KHgF3 (Pm-3m) | PBEsol | shear modulus (Hill average) 12.93 GPa | Young's modulus (Hill average) 36.08 GPa | elastic constant C11 98.50 GPa | elastic constant C12 37.04 GPa | elastic constant C44 6.59 GPa
Hg₃Zn₅S₇Se (P3m1, #156) | PET-MAD-S 1.6 (machine-learned potential) | shear modulus (Hill average) 23.13 GPa | Young's modulus (Hill average) 61.99 GPa | elastic constant C11 92.25 GPa | elastic constant C12 48.81 GPa | elastic constant C13 44.02 GPa | elastic constant C33 126.0 GPa
MgHf₂O₅ (Cmcm, #63) | LDA (remark: doubtful: it includes the strain energy of another functional's geometry) | formation energy -3.61 eV per atom
Pd₄Ag (R3̄m, #166) | LDA | density of states within about 0.2 eV of the Fermi level 1.699 states/eV per atom
W₃MoO₁₂ (I4mm, #107), under uniaxial strain of +2.4% in the [100] direction | r2SCAN (remark: doubtful: two programs disagree under PBEsol) | mean distance to the nearest neighbour 1.831 Å | shortest distance from Mo to its first shell of neighbours 1.727 Å
BaSrInVO₆ (F4̄3m, #216) | AM05 (remark: doubtful) | hole mass (harmonic mean over directions) 1.237 m_e
PbCoS₂ (P4/nmm, #129), moments aligned ferromagnetically | PBEsol | formation energy -0.38 eV per atom
Hf₆PdSn (P3, #143) | r2SCAN | volume 20.6 Å³ per atom
GdCu2 (Imma), -1.5% biaxial strain in the (001) plane | PBEsol | longest distance from Cu to its first shell of neighbours 3.086 Å | strain normal to the (001) plane 1.823 %
VNb2WSe8 (Pmm2) | r²SCAN+D3(BJ) (remark: doubtful) | magnetic moment 0.20 μB per atom
NS2 (P42nm), at 2 GPa | r²SCAN+D3(BJ) | lattice constant a 10.82 Å | lattice constant c 3.591 Å | density 2.470 g/cm³ | mean distance to the nearest neighbour 1.671 Å | shortest distance from N to its first shell of neighbours 1.559 Å | longest distance from N to its first shell of neighbours 1.644 Å; vs experimental value: NS2 (P42nm) at ambient pressure: a = 11.25, c = 3.836 Å (single crystal, single-crystal X-ray diffraction); NS2 (phase not stated) at ambient pressure: density 2.21 g/cm³
Ti₃GaN₂ (P6₃/mmc, #194), at p = 5 GPa | HISS | density of states within about 0.4 eV of the Fermi level 0.364 states/eV per atom